DFT results

When HgAg2GeS4 (space group No. 121) ((001)-plane biaxial strain: -2%) is calculated with r²SCAN, the elastic strain energy is 3.207 meV per atom and the mean in-plane stress σ_∥ (positive = tensile) is -1.131 GPa.

We ran r²SCAN on ZnMg3Cd2S6 (space group No. 1) and found that its K_0 is 62 GPa.

When Ba2CuAgCd2S5 (space group Cm) is calculated with r2SCAN+D3(BJ)-ATM, the theoretical minimum vertical band gap is 1.398 eV.

In experiments on unstrained CuWO4 (P-1), the ordered moment is 0.67 μB (for Cu). We ran HSE on monoclinic wolframite-type cupric tungstate (space group No. 13) (biaxially strained by +3% in the (010) plane, cell otherwise fixed) (remark: not the ground state) and found that its largest local spin magnetic moment μ_spin is 0.792 μB.

We ran WC on YAgSeS (space group Cm) and found that its hole effective mass m_h* harmonically averaged over directions is 0.379 m₀.

When AuMoHf2 (space group No. 123) is calculated with HSEsol, the softest optical mode frequency at q = 0 (negative if unstable) is 73.41 cm⁻¹.

We ran MS2 on MoTiSi3C5 (space group No. 156) and found that its density of states within about 0.2 eV of the Fermi energy is 0.302 states/eV per atom.

We ran MACE-MPA-0 (machine-learned potential) on Ag2NiY3 (space group No. 123) and found that its average volume per atom is 23 Å³/atom.

We ran HSE on SnAu2STe2 (space group No. 156) and found that its average volume per atom is 24 Å³/atom.

When GaCd2Au (space group No. 160) is calculated with GGA-PBEsol, the average volume per atom is 21 Å³/atom.

We ran r2SCAN+D4 on lanthanum indium oxide (space group No. 167) and found that its orientationally averaged electronic relative permittivity ε_r,∞ is 4.490, its static refractive index n(0) averaged over directions is 2.119 and its optical anisotropy Δn (n_e − n_o) is -0.118.

We ran GGA-PBEsol on Ag3Ca2 (space group No. 71) and found that its formation enthalpy is -0.3 eV/atom.

When lithium tetrathiophosphate (space group No. 217) is calculated with AM05, the theoretical bandgap energy is 1.9 eV.

As measured, Sc3Si5 (AlB2 type, P6/mmm) has a formation enthalpy of -569 kJ/mol (298 K). We ran r²SCAN on Sc3Si5 (space group No. 189) and found that its formation enthalpy is -0.6 eV/atom.

We ran r²SCAN on PbN3Cl (space group P21/m) (+0.8% uniaxial strain along [001]) and found that its a-axis lattice constant is 5.413 Å, its unit-cell edge length b is 4.229 Å, its c lattice constant is 7.659 Å, its density ρ is 5.490 g/cm³, its nearest-neighbor distance averaged over all atoms is 1.842 Å and its shortest Cl–neighbor distance in the first coordination shell is 2.949 Å.

When BaYSe2F (space group P4/mmm) (-2% biaxial strain in the (001) plane) is calculated with rev-vdW-DF2, the elastic strain energy is 10.76 meV per atom and the mean in-plane stress σ_∥ (positive = tensile) is -3.294 GPa.